We ran LDA on the FeSi-type ruthenium monosilicide(001) surface (9.3 Å slab) and found that its γ_surf is 2.53 J m-2.
We ran LAK on a neutral missing Si atom in stishovite (silica) (P4₂/mnm) (24-atom simulation cell, Si-rich chemical potentials) (remark: doubtful: it includes the strain energy of another functional's geometry) and found that its formation energy E_f is 14.59 eV.
In experiments on Co2FeSi (Fm-3m), the ordered moment is 2.6 μB (L2_1 full Heusler, for Fe, 300 K, XMCD at L2). We ran revPBE on Co2FeSi (Fm-3m) and found that its highest spin magnetic moment among all atomic sites is 2.632 μ_B.
We ran LDA on the hexagonal magnesium tin nitride(112̄0) surface (P6̄m2) (7.5 Å slab) (remark: doubtful: it includes the strain energy of another functional's geometry) and found that its γ_surf is 1.25 J m-2.
When a 2D slab of Mo₃Se₂S₄ is calculated with PBEsol, the electron affinity (EA) is 4.18 eV.
We ran rev-vdW-DF2 on the (11-20) surface of ZrRuN2 (R-3m) (9.9 Å film) and found that its vacuum work function is 4.36 eV.
We ran HSE06@PBE on the tetragonal ordered Mg₀.₅Cd₀.₅O(110) surface (P4/mmm) (6.9 Å slab) and found that its electron affinity (EA) is 3.61 eV.
When the (110) surface of B2 AlPd (Pm-3m) (8.6 Å film) is calculated with PW91, the density of states within about 0.2 eV of the Fermi energy is 0.385 states/eV per atom.
We ran LDA on the trigonal GeSi₂C₂Sn(112̄0) surface (P3m1) (6.9 Å slab) and found that its mean distance to the closest neighbouring atom is 1.960 Å, its vertical distance between the film's topmost and bottommost nuclei is 6.788 Å and its shortest nearest-neighbor distance is 1.774 Å.
We ran r2SCAN on a (010) film of InGaAlAs3 (about 10 Å thick ({100} on the underlying tetragonal axes), with P for the outermost As) and found that its electron affinity (EA) is 4.25 eV.
When the (001) surface plane of monoclinic WTiO₄ (tungsten titanium oxide) (P2₁/c) (5.0 Å slab) is calculated with optB88-vdW, the electron affinity (EA) is 4.78 eV.
When orthorhombic CoNiGeSi (Pmn2₁) is calculated with r2SCAN+rVV10, the density of states within about 0.4 eV of the Fermi energy is 0.320 states/eV per atom.